| crystal | symmetry | system | method | calculated direct band gap [eV] | expt. |
|---|---|---|---|---|---|
| ZnSn4Se5 | I4/mmm | - | HSE | 0.921 | - |
| alpha-K2CO3 | P63/mmc | - | HSE06@PBE | 5.083 | - |
| MgCdZn4O6 | Cm | - | PBE+D3(BJ) | 0.743 | - |
| ordered ZnS0.2Se0.6Te0.2 | Imm2 | (001)-plane biaxial strain: +3% | HSE | 2.229 | - |
| Be4TeO7 | F-43m | - | HSE06@PBE | 3.295 | - |
| Sb3InSe2Te4 | - | free-standing 2D crystal, uniaxial strain εyy = -0.75%, y in-plane and ⊥ shortest lattice vector | HSE06@PBE | 1.325 | - |
| wurtzite AlN | - | - | GGA-PBEsol | 3.949 | band gap = 6.05 eV (2H, direct) |
| rock salt NaCl | Fm-3m | +3% uniaxial deformation along [111], cell otherwise fixed | GLLB-SC | 9.384 | unstrained NaCl (rock-salt, Fm-3m): band gap = 8.5 eV (approximate) |
| GaIn2As3 | Imm2 | in the unit cell of In2GaP3 | GGA-PBEsol | 0.366 | - |
| cubic perovskite PbRbCl3 | Pm-3m | - | HSE06@PBE | 2.622 | - |
| rock salt AgCl | - | (111)-plane biaxial strain: +0.8% | B3LYP | 4.889 | unstrained AgCl (Fm-3m): smallest direct gap = 5.1 eV (roughly, at an unstated temperature, from the absorption edge) |
| cubic PbHfO3 | Pm-3m | - | HSE | 3.476 | PbHfO3 (perovskite, Pbam): band gap = 3.4 eV (optical measurement) |